Simulation summary

When Ge<sub>3</sub>SiO<sub>8</sub> (space group C2) (-1% biaxial strain in the (001) plane) is calculated with DFT (LDA), the directionally averaged hole effective mass (harmonic mean) is 2.361 m₀, the total energy per atom referenced to zero strain is 0.653 meV per atom and the mean in-plane stress (negative in compression) is -0.423 GPa.
When FePt<sub>2</sub>Ni (space group Pmmm) (+2.4% uniaxial strain along [001]) is calculated with DFT-PBE, the theoretical energy gap is 0.00 eV.
We ran r²SCAN+D3(BJ) on Se<sub>3</sub>Cl<sub>2</sub> (space group P2<sub>1</sub>/c) and found that its a-axis length is 6.965 Å, its b-axis length is 7.951 Å, its unit cell dimension c is 10.85 Å, its crystal density is 3.905 g/cm^3, its average distance from each atom to its closest neighbor is 2.302 Å and its conventional unit cell angle β is 119.3 deg.
When Fe<sub>2</sub>Pt<sub>3</sub>PdNi<sub>2</sub> (space group Pmm2) is calculated with MACE-MPA-0 (machine-learned potential), the arithmetic mean of the Voigt and Reuss shear moduli is 89.59 GPa, the polycrystalline Young's modulus (Hill) is 236.0 GPa, the Hill-averaged Poisson ratio is 0.317, the longitudinal wave velocity of the polycrystalline aggregate is 4.916 km s⁻¹, the isotropic aggregate V<sub>S</sub> is 2.543 km s⁻¹ and the Θ<sub>D</sub> (elastic) is 353.4 K.
We ran PBE+D3(BJ) on W<sub>2</sub>O<sub>3</sub>S<sub>3</sub> (space group Cmm2) (-1% uniaxial strain along [010]) and found that its total energy per atom referenced to zero strain is 0.189 meV per atom and its uniaxial tensile stress (negative in compression) is -0.245 GPa.
When cubic CsO<sub>4</sub>Cl (+0.5% uniaxial strain along [110]) is calculated with DFT (LDA), the total energy per atom referenced to zero strain is 0.033 meV per atom and the uniaxial tensile stress (negative in compression) is 0.119 GPa.
We ran PW91 on Fe4CoNi (space group Pm) and found that its net spin moment is 2.02 μB per atom.
We ran DFT-PBE on GeSi<sub>3</sub>O<sub>8</sub> (space group C2/m) (on the lattice of SnSi3O8) and found that its theoretical minimum direct band gap is 2.496 eV.
We ran DFT-PBE on Li2HfWO6 (space group R3) (-4.5% uniaxial strain along [0001]) (remark: doubtful) and found that its directionally averaged hole effective mass (harmonic mean) is 3.528 m₀.
We ran HSE06@PBE on InGaPAs (space group Pm) (-1.2% biaxial strain in the (100) plane) and found that its theoretical minimum direct band gap is 1.219 eV.
We ran DFT (LDA) on ScAlN<sub>2</sub> (space group I4<sub>1</sub>/amd) and found that its mean atomic volume is 9.7 Å³/atom.
When boron phosphide (space group F-43m) (on the lattice of BAs) is calculated with PBE+D3, the theoretical energy gap is 1.47 eV. Experiment gives unstrained BP (F-43m) a band gap of 2.1 eV (indirect).
We ran PET-MAD-S 1.6 (machine-learned potential) on Ga<sub>3</sub>As<sub>2</sub>Sb (space group P3m1) and found that its E<sub>form</sub> is -0.35 eV per atom.
We ran optB86b-vdW on MgPb<sub>2</sub>S<sub>2</sub>Se (space group Imm2) (+0.5% biaxial strain in the (100) plane) and found that its m<sub>e</sub>* is 0.24 m₀.
When Ga<sub>3</sub>AlPAs<sub>3</sub> (space group Amm2) is calculated with DFT-PBE, the longest Al bond length in the first coordination shell is 2.458 Å.
When AgPt<sub>3</sub>Au<sub>2</sub> (space group C2) is calculated with DFT-PBEsol, the mean atomic volume is 15.9 Å³/atom.
We ran PBE+D3(BJ) on ScSb3Se4Te2 (space group R3m) (-0.5% biaxial strain in the (0001) plane) and found that its mean atomic volume is 27.1 Å³/atom.
We ran DFT-HSE06 on SnBiSbTe<sub>4</sub> (space group R3m) and found that its theoretical energy gap is 0.57 eV.
We ran PET-MAD-S 1.6 (machine-learned potential) on IrNi<sub>3</sub>Si<sub>8</sub> (space group R-3m) (+1.2% biaxial strain in the (0001) plane) and found that its total energy per atom referenced to zero strain is 2.638 meV per atom and its mean in-plane stress (negative in compression) is 2.458 GPa.
We ran HSE06@PBE on Sb2Se3 (space group Pnma) (+0.75% biaxial strain in the (100) plane) and found that its theoretical minimum direct band gap is 1.257 eV. As measured, unstrained Sb2Se3 (orthorhombic, Pnma) has a smallest direct gap of 1.17 eV (298 K).
We ran PBE+D3(BJ) on Al<sub>2</sub>NP (space group R3m) (+0.5% uniaxial strain along [11-20]) (remark: without LO-TO splitting) and found that its highest Γ-point phonon frequency is 646 cm^-1.
When Ho6Mn8Fe15 (space group Fm-3m) is calculated with DFT-PBE, the a-axis length is 11.91 Å.
We ran MACE-MPA-0 (machine-learned potential) on ScInAl<sub>2</sub>O<sub>6</sub> (space group R3) and found that its incompressibility is 190 GPa.
When scandium aluminate (space group Cm) is calculated with RPBE (remark: doubtful), the m<sub>e</sub>* is 1.70 m₀.
We ran PET-OMAD-S (machine-learned potential) on AgLiS (space group Cmcm) (+2% biaxial strain in the (010) plane, other dimensions held) and found that its total energy per atom referenced to zero strain is 2.309 meV per atom and its mean in-plane stress (negative in compression) is 0.986 GPa.
We ran DFT-PBE on InGaBSb<sub>3</sub> (space group Cm) (+2% uniaxial strain along [010]) and found that its DOS near E<sub>F</sub> (about ±0.4 eV) is 0.112 states/eV per atom, its total energy per atom referenced to zero strain is 2.541 meV per atom and its uniaxial tensile stress (negative in compression) is 1.470 GPa.
When indium nitride is calculated with vdW-DF-cx, the theoretical energy gap is 0.00 eV. In experiments on InN (P63mc), the band gap is 0.7 eV (photoluminescence).
We ran PBE+U on Ba<sub>6</sub>Y<sub>2</sub>Fe<sub>4</sub>O<sub>15</sub> (space group C2) and found that its E<sub>form</sub> is -2.79 eV per atom.
When rhombohedral molybdenum disulfide (+0.75% biaxial strain in the (0001) plane) is calculated with GFN1-xTB (tight binding) (remark: doubtful: it relaxed to a cell whose proportions differ from the given one's by over 8%), the theoretical minimum direct band gap is 1.295 eV.
We ran DFT-PBEsol on NaBaBi (space group P-62m) (+0.75% biaxial strain in the (0001) plane) and found that its strain component in the direction normal to (0001) is -0.476 %.
When Si<sub>8</sub>CGe<sub>7</sub> (space group C2) (-0.75% biaxial strain in the (001) plane) is calculated with DFT-r2SCAN, the mean atomic volume is 19.3 Å³/atom.
We ran DFT-r2SCAN on Hf<sub>4</sub>PtZn (space group C2/m) and found that its crystal density is 13.98 g/cm^3, its average distance from each atom to its closest neighbor is 2.865 Å, its a-axis length is 11.49 Å, its b-axis length is 3.251 Å, its unit cell dimension c is 6.440 Å and its conventional unit cell angle β is 105.8 deg.